Simulation summary

- Ga$_2$SbBr [Cm]: HSE06@PBE calculated lowest direct bandgap 1.018 eV
- GeSiP$_2$ [P3m1]: LDA calculated lowest direct bandgap 1.014 eV
- Zn$_2$SSe [P3m1], (0001)-plane biaxial strain: +1.2%: HSE06@PBE calculated lowest direct bandgap 2.549 eV
- NbBa$_2$ScO$_6$ [P4/mmm]: B3LYP calculated lowest direct bandgap 2.238 eV
- AlGaO$_3$ [R3c]: WC calculated lowest direct bandgap 3.773 eV; vs expt.: AlGaO3 (alloy, R-3c): band gap = 6.45 eV (film, XPS energy-loss onset)
- WLa$_2$O$_6$ [P2$_1$2$_1$2$_1$], under uniaxial strain of +2% in the [010] direction: PBE0@PBE calculated lowest direct bandgap 5.912 eV
- Pb2ZrTiO6 [P4mm]: TASK calculated lowest direct bandgap 3.868 eV
- ZnCu$_2$O$_4$ [I4$_1$/a], (110)-plane biaxial strain: +0.5%: r²SCAN calculated lowest direct bandgap 0.573 eV
- Ba2TiSnO6 [P4/mmm], on the lattice of Sr2TiSnO6: GGA-PBE calculated lowest direct bandgap 2.139 eV
- Ta$_3$Al$_3$N$_8$ [P-6], at 15 gigapascals: HSE06@PBE calculated lowest direct bandgap 2.863 eV
- ZrHf$_4$Se$_{10}$ [P-3m1], (0001)-plane biaxial strain: -1.2%: PBE+D3(BJ) (remark: doubtful: the gap is so narrow that the bands may be crossed or inverted) calculated lowest direct bandgap 1.021 eV
- Al$_4$GaInN$_6$ [P3m1]: GGA-PBE calculated lowest direct bandgap 1.268 eV
- Sc$_2$SeTe$_2$, two-dimensional structure, +2% in-plane uniaxial strain perpendicular to the shortest lattice vector: GGA-PBE calculated lowest direct bandgap 1.054 eV
- Al$_2$PAs [R3m], (0001)-plane biaxial strain: +2.4%: AM05 calculated lowest direct bandgap 1.701 eV
- Pb$_4$SeTe$_3$ [R-3m]: LDA calculated lowest direct bandgap 0.441 eV
- vacancy-ordered double perovskite Cs2SnCl6 [Fm-3m], +1% biaxial strain in the (001) plane: PBE0@PBE calculated lowest direct bandgap 4.720 eV; vs expt.: unstrained Cs2SnCl6 (vacancy-ordered double perovskite, Fm-3m): band gap = 3.9 eV